Computed values

| crystal | space group | method | result | measured |
|---|---|---|---|---|
| Cs2SrSn2Se4 | C2/m | HSE | computed smallest direct gap 1.32 eV; computed energy gap including spin-orbit interaction 1.20 eV; computed SOC-corrected minimum direct gap 1.29 eV | - |
| monoclinic AsF$_{12}$LiXe$_3$ | P2$_1$, No. 4 | HSE | computed smallest direct gap 4.96 eV; computed energy gap including spin-orbit interaction 4.70 eV; computed SOC-corrected minimum direct gap 4.70 eV | - |
| orthorhombic CaO$_4$Rh$_2$ | Pnma, No. 62 | HSE | computed smallest direct gap 2.77 eV; computed energy gap including spin-orbit interaction 2.76 eV | - |
| tetragonal Li$_2$OPY | P4/mmm, No. 123 | HSE | computed smallest direct gap 0.56 eV; computed energy gap including spin-orbit interaction 0.52 eV; computed SOC-corrected minimum direct gap 0.52 eV | - |
| tetragonal Ba$_2$Bi$_2$Eu$_2$O | I4/mmm, No. 139 | HSE | computed smallest direct gap 0.33 eV | - |
| orthorhombic vanadium(III) oxychloride | Pmmn, No. 59 | HSE | computed smallest direct gap 3.12 eV | optical gap = 2.1 eV (roughly, at an unstated temperature, by optical absorption, on thin flakes) |
| monoclinic KSe$_4$SiY | P2$_1$, No. 4 | r²SCAN+rVV10 | computed smallest direct gap 2.63 eV | - |
| monoclinic La$_2$O$_6$Rb$_3$Y | C2/m, No. 12 | r²SCAN | computed smallest direct gap 3.94 eV | - |